First-principles data

## o-hafnium(IV) oxide (space group Pca21)
MACE-MPA-0+D3(BJ) (machine-learned potential) results
volume: 11.1 Å³ per atom
experiment: HfO2 (P21/c): volume = 11.53 Å³/atom (diffraction)

## scandium aluminum nitride (ScAl2N3) (space group P63mc, hexagonal), mercury replacing scandium, 1 in every 6 substituted
LDA results
net spin moment of the cell: 0.955 μB
largest spin moment on one atom: 0.153 μB

## alpha-yttrium trialuminide
SevenNet-l3i5 (machine-learned potential) results
formation energy: -0.46 eV per atom
experiment: formation enthalpy = -186 kJ/mol (give or take 0.019, at 298 K, by high-temperature Calvet calorimetry)

## (110)-oriented alpha-caesium chloride surface, slab thickness = 8.6 Å
PBEsol results
surface energy: 0.17 J/m²

## (100)-oriented GaAl2NP2 surface (space group I-4m2), slab thickness = 7.3 Å
PBE results
electron affinity: 4.13 eV

## (100)-oriented MoPtNi surface (space group Imm2), slab thickness = 6.7 Å
LDA results
remark: doubtful: it includes the strain energy of another functional's geometry
surface energy: 3.28 J/m²

## ordered Ge0.1Si0.9 (space group Cm), Si_i^×, 30 atoms per supercell
PBEsol results
largest shift of a host atom: 0.180 Å

## RuCoSi2 (space group P21)
PBEsol results
volume: 11.9 Å³ per atom

## BiSb3SeTe5 (space group Cm), Sb_Te^× (site 2 of 5), vs. pure elements, 30 atoms/cell
PBE+D3(BJ) results
formation energy: 0.65 eV

## In4ScAlAs6 (space group P3m1)
PET-MAD-S 1.6 (machine-learned potential) results
bulk modulus: 59 GPa

## Bi2Sb6SeS5Te6 (space group Pm)
PBE+D3(BJ) results
volume: 28.1 Å³ per atom

## CrSi2 (space group I4/mmm)
AM05 results
density of states within about 0.4 eV of the Fermi level: 0.166 states/eV per atom

## Be3La2P4 (space group P-6m2)
AM05 results
calculated band gap: 0.00 eV

## cubic aluminium nitride (space group F-43m)
PET-OMat-S (machine-learned potential) results
bulk modulus: 190 GPa
experiment: AlN (P63mc): bulk modulus = 200 GPa

## InGa5S6, sheet
PBEsol results
remark: doubtful: the cell and its end members may not have kept one structure
energy of mixing from InS and GaS as such sheets: 9.110 meV/atom

## portlandite (CaH2O2), 2D sheet, 3 layers thick
HSE06@PBE results
calculated band gap: 5.37 eV